According to r2SCAN+U, rhombohedral NiSiO₃ (space group R3̄) has a volume per atom of 9 Å^3/atom.
At the r2SCAN level, orthorhombic SnCa₂O₄ (space group Pbam) shows a volume per atom of 13 Å^3/atom. In the lab, it shows a volume of 13.02 Å³/atom (diffraction).
At the r2SCAN level, monoclinic TlSbS₂ (space group P2₁/c) shows a volume per atom of 30 Å^3/atom. Experiment gives TlSbS2 (P-1) a volume of 26.66 Å³/atom (diffraction).
At the r2SCAN level, cubic BiRh₆La₁₂ (space group Im3̄) shows a volume per atom of 30 Å^3/atom.
According to r2SCAN+U, MnGeO₃ ilmenite has a volume per atom of 10 Å^3/atom. Experimentally, MnGeO3 (Pbca) has a volume of 12.20 Å³/atom (diffraction).
According to HSE06, monoclinic NbTiCuO₅ (space group P2₁) has a volume per atom of 14 Å^3/atom.
At the PBEsol level, tetragonal V₇TaO (space group I4̄m2) shows a volume per atom of 13 Å^3/atom.
At the r2SCAN level, Be5O2N2 (space group P63/mmc) shows a volume per atom of 7 Å^3/atom.
At the r2SCAN level, Sc2MgTiB4N2 (space group R-3m) shows a volume per atom of 10 Å^3/atom.
At the r2SCAN+rVV10 level, rhombohedral Al₃Be₄Si₅C₇N₃ (space group R3m) shows a volume per atom of 9 Å^3/atom.
At the r2SCAN+rVV10 level, Bi3O4F2 (space group P42/mnm) shows a volume per atom of 17 Å^3/atom.
According to r2SCAN+rVV10, ZrSe2 (space group Fd-3m) has a volume per atom of 26 Å^3/atom.